Calculated properties

With r²SCAN, we obtain for AlTa2Zr in P4mm, tetragonal a colour CIELAB (L*) of 79, a colour CIELAB (a*) of 1, a colour CIELAB (b*) of -4 and a colour CIELAB (C*) of 4.
With r²SCAN, we obtain for Cu2Y2Si in C2/c, monoclinic a net magnetic moment of 0.00 μB per atom.
Calculations on BiSrS2F in P4/nmm, tetragonal with HSE yield a theoretical least direct gap of 1.22 eV, a theoretical band gap with spin-orbit coupling of 0.69 eV and a theoretical least direct gap with spin-orbit coupling of 0.69 eV. Measurements on it find an optical gap of 1.07 eV (at an unstated temperature, by optical absorption, on a powder).
With r²SCAN, we obtain for SnCuY3Se7 in P6_3, hexagonal a theoretical least direct gap of 1.37 eV and a theoretical band gap with spin-orbit coupling of 1.31 eV.
With r2SCAN+rVV10, we obtain for GaY3S in Cmcm, orthorhombic a states at the Fermi level of 0.57 per eV per atom.
With r2SCAN+rVV10, we obtain for TiInAg3S4 in P-43m, cubic a nearest neighbours (Ti–S) of 2.30 Å, a nearest neighbours (Ag–S) of 2.54 Å and a nearest neighbours (In–S) of 2.96 Å.
Calculations on Cu2SrSe2 in I4/mmm, tetragonal with r2SCAN shifted to the HSE06 gap yield a refractive index at 589 nm (across c) of 3.13 and a refractive index at 589 nm (along c) of 3.70.
With r²SCAN, we obtain for PdScLa in P4/nmm, tetragonal an elastic constant (C11) of 89.0 GPa, an elastic constant (C12) of 47.7 GPa, an elastic constant (C13) of 57.8 GPa, an elastic constant (C33) of 102 GPa, an elastic constant (C44) of 9.7 GPa and an elastic constant (C66) of 21.2 GPa.
Calculations on Ti8Ge2Sb in C2/m with r²SCAN yield a volume of 16.9 Å³ per atom.
With r²SCAN, we obtain for ordered Sr0.5Ca0.5Sn2 in F-43m, cubic an interband ε2 (0.5 eV) of 209, an interband ε2 (0.75 eV) of 51, an interband ε2 (1 eV) of 20, an interband ε2 (1.25 eV) of 12, an interband ε2 (1.5 eV) of 9.3 and an interband ε2 (2 eV) of 7.5.
Calculations on Ni2Y3Ge4 in C2/m, monoclinic with r²SCAN yield an elastic constant (C46) of 3.6 GPa.
Calculations on Sn2GaLa2 in C2/m, monoclinic with r²SCAN yield an absorption of a small sphere in water (400 to 700 nm) of 13 μm²/μm³ and an absorption of a small sphere in water (700 to 1350 nm) of 4.9 μm²/μm³.